First-principles data

Calculations on ordered Mg0.25Cd0.5Zn0.25S (space group P3m1, no. 156) (under uniaxial strain of -1.2% in the [11-20] direction) with PET-MAD-S 1.6 (machine-learned potential) yield a ΔE vs. the undeformed cell of 0.647 meV/atom and a longitudinal stress in uniaxial tension (+) or compression (−) of -0.708 GPa.
Calculations on BiKGe2O6 (space group I-42m, no. 121) with r2SCAN yield a mean atomic volume of 10.9 A^3/atom.
Calculations on CoSrBaO3 (space group C2/c, no. 15) with PBE+U yield a formation enthalpy of -2.45 eV per atom.
Calculations on InCuO (space group Cmme) (at 1.5 GPa) with PBEsol yield an a-axis length of 5.955 Å, an avg. NN distance r_NN of 1.994 Å, a shortest In–neighbor distance in the first coordination shell of 2.304 Å and a distance from indium to the furthest atom in its first coordination sphere of 2.304 Å.
With PET-MAD-S 1.6+D3(BJ) (machine-learned potential), we obtain for ordered Si0.5Ge0.5O2 (space group Cmmm, no. 65) ((001)-plane biaxial strain: -0.75%) a ΔE vs. the undeformed cell of 1.430 meV/atom and a mean in-plane normal stress in the tension-positive convention of -3.672 GPa.
With r2SCAN, we obtain for Al2In2N3P (space group Pmm2, no. 25) ((001)-plane biaxial strain: +2.25%) a D(E) averaged from about 0.2 eV below to about 0.2 eV above E_F of 0.050 states/eV per atom, a ΔE vs. the undeformed cell of 6.509 meV/atom and a mean in-plane normal stress in the tension-positive convention of 3.127 GPa.
With SevenNet-0 (machine-learned potential), we obtain for ScTaO4 (scandium tantalate) (space group Pc, no. 7) ((010)-plane biaxial strain: +1%) a ΔE vs. the undeformed cell of 1.148 meV/atom and a mean in-plane normal stress in the tension-positive convention of 1.548 GPa.
Calculations on TiC (titanium monocarbide) (space group F-43m, no. 216) (using the SnC cell parameters) with PBEsol yield a bulk modulus B_0 of 66 GPa. Experiment gives TiC (Fm-3m) a bulk modulus of 247 GPa (initial value from lattice parameter compression, shock-based marker pressure scale, high-pressure X-ray diffraction).
Calculations on periclase (magnesia) with rigid-ion Morse (force field) yield a mean atomic volume of 9.5 A^3/atom. Measurements on MgO (Fm-3m) find a volume of 9.31 Å³/atom (296 K, diffraction).
With WC, we obtain for HgS2 (space group Pa-3) a mean atomic volume of 21.8 A^3/atom.
With PBEsol, we obtain for Ir2YSi2 (space group I4/mmm, no. 139) a ρ_0λ along c of 11.24 10⁻¹⁶ Ω m².
Calculations on C40 niobium disilicide (space group P6_222, no. 180) with MACE-MPA-0 (machine-learned potential) yield a VRH shear modulus G of 135.0 GPa, a VRH-averaged elastic modulus E of 338.3 GPa, an elastic modulus C11 of 387.2 GPa, an elastic modulus C12 of 104.8 GPa, an elastic modulus C13 of 155.2 GPa and an elastic modulus C33 of 475.3 GPa. In experiments on it, the shear modulus is 153.2 GPa (single crystal, resonant ultrasound spectroscopy), the Young's modulus is 362.8 GPa, the C11 is 380.2 GPa (single crystal, resonant ultrasound spectroscopy), the C12 is 75.9 GPa (single crystal, resonant ultrasound spectroscopy), the C13 is 88.3 GPa (single crystal, resonant ultrasound spectroscopy) and the C33 is 468 GPa (single crystal, resonant ultrasound spectroscopy).
With r2SCAN, we obtain for AgLi4Cl5 (space group R-3m, no. 166) (remark: doubtful: it includes the strain energy of another functional's geometry) a formation enthalpy of -1.78 eV per atom.
With PBEsol, we obtain for TiTaO4 (space group Cmmm, no. 65) a total magnetic moment per atom of 0.10 μ_B/atom.
Calculations on Pb2ZrTiO6 (space group Pmm2) with r2SCAN+rVV10 yield a mean atomic volume of 13.6 A^3/atom.
With PET-OMAD-S (machine-learned potential), we obtain for AlGa2BN4 (space group P3m1, no. 156) a bulk modulus B_0 of 211 GPa.
With PBE, we obtain for ordered Ta0.5Nb0.5As0.5P0.5 (space group Cm, no. 8) ((010)-plane biaxial strain: -0.75%) a distance from arsenic to the furthest atom in its first coordination sphere of 2.624 Å and an ε_zz (z normal to the (010) plane) of 0.712 %.
With PET-MAD-S 1.6 (machine-learned potential), we obtain for GaCdCuO3 (space group P3m1, no. 156) (at p = 8 GPa) a mean atomic volume of 10.5 A^3/atom.
Calculations on CaZnO2 (space group P-4m2) with PBEsol yield a calculated density of 4.421 g/cm^3, an avg. NN distance r_NN of 2.061 Å, an a-axis length of 3.819 Å, a unit-cell parameter c of 3.539 Å and a mean distance between the calcium site and the 4 closest atoms of 2.243 Å.
Calculations on LiBaTeF (space group P4/nmm, no. 129) with PBE+D3(BJ) yield an elastic Debye temperature θ_D of 256.6 K.
Calculations on LiZnN (lithium zinc nitride) (space group F-43m, no. 216) with CHGNet 0.3.0 (machine-learned potential) (remark: without LO-TO splitting) yield a maximum zone-center phonon frequency (no LO-TO splitting) of 357 1/cm.
With PBE, we obtain for CoCu2Al3 (space group Fmm2) (at 10 GPa) a theoretical VBM–CBM gap of 0.00 eV.
Calculations on SnCaLa2O6 (space group R-3, no. 148) with PBE yield a theoretical E_g (direct) of 4.191 eV.
With PBEsol, we obtain for Ga2ScB3N6 (space group Cm, no. 8) a directionally averaged hole effective mass (harmonic mean) of 1.654 m₀.